First-principles data

Within DFT-PBEsol, NaCaAsO4 (space group I-4, no. 82) is found to have a bulk modulus B of 38 GPa.
Within hybrid DFT (HSE06), W3Cr (space group Pm-3n) is found to have a calculated electronic band gap of 0.0 eV.
Cs2RbMg3H9 (space group R-3m, no. 166) was studied in DFT (r2SCAN), where its E_form equals -0.3 eV/atom.
Within r2SCAN+rVV10, CuAl3 (space group Pm-3m, no. 221) is found to have a cell volume per atom of 15 Å³/atom.
Pb4Zn2S3Se3 (space group C2/m) was studied in MACE-MPA-0 (machine-learned potential), where its bulk modulus B equals 29 GPa.
Within r2SCAN+D3(BJ), Hf2TiSe6 (space group R-3, no. 148) (+1.5% (0001) biaxial strain) is found to have a cell volume per atom of 25 Å³/atom.
Ga3B4P7 (space group I-4m2, no. 119) (-2% (100) biaxial strain) was studied in hybrid DFT (HSE06), where its cell volume per atom equals 15 Å³/atom.
BeZn5Se6 (space group P3m1, no. 156) was studied in DFT (r2SCAN), where its calculated electronic band gap equals 2.2 eV.
Within DFT (r2SCAN), CaMgPb (space group Pnma) is found to have an elastic-constant Debye temperature TD of 260.9 K.
Within DFT-PBEsol, TiVTaC3 (space group Imm2, no. 44) (remark: without LO-TO splitting) is found to have a highest Γ-point phonon frequency of 700 cm⁻¹.
When Ca2PI (R-3m) is measured, the volume is 29.75 Å³/atom (diffraction). Within DFT-PBEsol, Ca2PI (space group R-3m, no. 166) is found to have a cell volume per atom of 29 Å³/atom.
Measurements on Sr2Sn (NiSiTi type, Pnma) find a density of 4.29 g/cm³ (X-ray diffraction). Within DFT (r2SCAN), Sr2Sn (space group Fm-3m) is found to have a unit-cell edge length a of 8.011 Å, a crystal density of 3.798 g/cm³, an average distance from each atom to its closest neighbor of 3.469 Å, a minimum distance from Sr to its nearest neighbors of 3.469 Å and a distance from Sr to its farthest first-shell neighbor of 3.469 Å.
Within PET-OMAD-S (machine-learned potential), Zn2SO (space group P-4m2) is found to have a mean phonon thermal conductivity κph at a temperature of 300 K of 19.24 W/m-K, a lattice thermal conductivity perpendicular to the c axis at 300 K of 21.49 W/m-K, a κph ∥ c at 300 K of 14.75 W/m-K and an orientation-averaged phonon thermal conductivity at 300 K for isotopically pure material of 20.12 W/m-K.
ZnHg3Se2Te2 (space group Cmm2, no. 35) was studied in Stillinger-Weber (force field), where its lowest optical phonon frequency at Γ (imaginary shown as negative) equals 51.75 cm⁻¹.
Within DFT-PBEsol, Rb3SbSe4 (space group I-43m) is found to have a cell volume per atom of 35 Å³/atom.
Sc2STeSe (space group P2/m, no. 10) was studied in r2SCAN+rVV10, where its mh* (harmonic average over directions) equals 0.377 m₀.
Within DFT (r2SCAN), InTaO4 (space group C2/m, no. 12) (in the InVO4 lattice) is found to have an average distance from each atom to its closest neighbor of 1.862 Å and an average Ta-site bond length (4 nearest neighbors) of 1.833 Å.
Within DFT-PBEsol, MgHfO3 (space group R3c) is found to have a Γ-point frequency of the computational cell's topmost phonon branch of 749.2 cm⁻¹.
Within DFT (LDA), YAlN2 (space group I-42d, no. 122) (remark: doubtful: it includes the strain energy of another functional's geometry) is found to have an E_form of -1.9 eV/atom.
Al4P2AsSb (space group R3m, no. 160) was studied in r2SCAN50, where its calculated electronic band gap equals 2.9 eV.
GaAl2B2N5 (space group Imm2, no. 44) was studied in optPBE-vdW, where its Voigt–Reuss–Hill shear modulus equals 156.9 GPa, its Hill Young's modulus EH equals 384.6 GPa, its Hill-averaged Poisson ratio equals 0.225, its estimated Vickers hardness (empirical correlation) equals 23.70 GPa and its speed of sound (longitudinal, polycrystalline) equals 10.46 km s⁻¹.
In experiments on unstrained InS (orthorhombic, Pnnm), the band gap is 2.07 eV (4.2 K). Within r2SCANh, InS (space group R-3m, no. 166) ([11-20]–[0001] shear strain: +1.5%) is found to have a calculated electronic band gap of 1.8 eV.
Measurements on GeS2 (phase not stated) find a band gap of 3.4 eV. GeS2 (space group I-42d, no. 122) was studied in GW (G0W0 from PBE), where its calculated electronic band gap equals 4.0 eV.
Within HISS, PdAg7 (space group Fm-3m) (remark: without LO-TO splitting) is found to have a highest Γ-point phonon frequency of 169 cm⁻¹.
Within DFT (LDA), ordered Ge0.5Si2.5C (space group Amm2, no. 38) (external pressure of 4.5 GPa) is found to have an average DOS within approximately ±0.2 eV of the Fermi level of 0.157 states/eV per atom.
Ba4Pd4Te3Se (space group Imm2, no. 44) was studied in SevenNet-0 (machine-learned potential), where its Voigt–Reuss–Hill shear modulus equals 17.37 GPa, its Hill Young's modulus EH equals 47.08 GPa, its Γ-point frequency of the computational cell's topmost phonon branch equals 133.6 cm⁻¹, its mixing energy relative to BaPdTe and BaPdSe in the P63/mmc structure equals 4.470 meV per atom, its Hill-averaged Poisson ratio equals 0.355 and its speed of sound (longitudinal, polycrystalline) equals 3.376 km s⁻¹.
Within PET-OMat-S (machine-learned potential), La2PdTe (space group R-3m, no. 166) is found to have an E_form of -1.1 eV/atom.
Within r2SCAN+SOC, A15 Cr3Pt (external pressure of 3 GPa) is found to have a calculated electronic band gap of 0.0 eV.
SnSi4C5 (space group I-4) was studied in AFQMC, where its cohesive energy per atom equals 6.125 eV/atom.
MgCd3Te2SSe (space group Pm) was studied in DFT-PBEsol, where its conduction-band effective mass equals 0.10 m₀.
Within MVS, Ba2PdLi (space group R3m, no. 160) is found to have an average DOS within approximately ±0.2 eV of the Fermi level of 0.962 states/eV per atom and a mean Fermi velocity ⟨vF⟩ of 2.863 10⁵ m/s.
BaInGa3 (space group I-4m2, no. 119) was studied in r2SCAN+rVV10, where its average DOS within approximately ±0.2 eV of the Fermi level equals 0.208 states/eV per atom.